Formula & Symmetry & Case & Method & Remark & Computed smallest direct gap [eV] & experiment \\
\hline
gallium niobate & I$\bar{4}$ & - & DFT-PBEsol & - & 5.119 & - \\
orthorhombic tridymite (silica) & C222$_{1}$ & at 3 GPa & RS-DDH & - & 10.24 & SiO2 (P42/mnm) at ambient pressure: optical gap 8.75 eV (single crystal, 290 K, optical absorption threshold) \\
MgCdO$_{2}$ & R3m & - & mBJ & - & 2.399 & - \\
BaAgSb & P$\bar{6}$m2 & - & DFT-HSE06 & - & 1.380 & - \\
pyrochlore scandium disilicate & - & at 8 GPa & DD-r2SCANH & - & 6.950 & - \\
Li$_{7}$TaO$_{6}$ & R3 & - & DFT-HSE06 & - & 6.336 & - \\
AlGa2P2Sb & Cm & -2% biaxial strain in the (100) plane & LAK & - & 1.074 & - \\
rock-salt zinc oxide & Fm$\bar{3}$m & +1.5% biaxial strain in the (110) plane, other dimensions held & DD-RSH-CAM & - & 4.246 & unstrained ZnO (P63mc): band gap 3.2 eV (bulk) \\
Cd$_{2}$I$_{3}$Cl$_{3}$ & C2 & - & sX-LDA & - & 3.132 & - \\
Mg$_{2}$Ga$_{2}$Se$_{3}$Te$_{2}$ & P$\bar{3}$m1 & on the lattice of Mg2Al2Se3Te2 & r2SCAN+D3(BJ) & - & 1.840 & - \\
Ag$_{2}$AlBS$_{4}$ & I$\bar{4}$ & +0.75% biaxial strain in the (001) plane & DFT-PBEsol & - & 2.144 & - \\
LaGaF$_{6}$ & Fm$\bar{3}$m & - & DFT-r2SCAN & - & 7.521 & - \\
Sn$_{2}$Pb$_{3}$Se$_{2}$Te$_{3}$ & R3m & -1.6% uniaxial strain along [1-100] & DFT-r2SCAN & - & 0.475 & - \\
lithium scandate & I$\bar{4}$2d & - & MGGAC & - & 5.572 & - \\
Cd$_{5}$HgS$_{6}$ & P31m & - & DFT (LDA) & - & 0.625 & - \\
Cd$_{3}$Zn$_{2}$Se$_{3}$STe & Cm & -1% uniaxial strain along [010] & DFT (LDA) & doubtful: the gap is so narrow that the bands may be crossed or inverted & 0.103 & - \\
hafnium diselenide & R$\bar{3}$m & - & r2SCAN+D3(BJ) & - & 1.761 & HfSe2 (1T, P-3m1): smallest direct gap 2.02 eV (reflectivity) \\
barium tungstate & P2$_{1}$/m & - & DFT-HSE06 & - & 3.863 & - \\
GaAl$_{3}$N$_{4}$ & P$\bar{4}$3m & -1.5% biaxial strain in the (111) plane & DFT-HSE06 & - & 4.608 & Al0.75Ga0.25N (alloy, wurtzite, P63mc): band gap 5.25 eV (film, 300 K, deep-UV photoluminescence) \\
InAl$_{4}$P$_{5}$ & Imm2 & +4.5% shear strain between [100] and [001] & DFT-HSE06 & - & 2.099 & - \\
NaKInGaF$_{6}$ & F$\bar{4}$3m & +1.5% shear strain between [001] and [110] & DFT-r2SCAN & - & 4.500 & - \\
RbZnAs & P63/mmc & on the lattice of KZnAs & vdW-DF-cx & - & 0.599 & - \\
hexagonal GST-147 & P$\bar{3}$m1 & +1.6% uniaxial strain along [1-100] & SCAN & - & 0.158 & - \\
NaZnP & P4/nmm & - & M11-L & - & 1.044 & - \\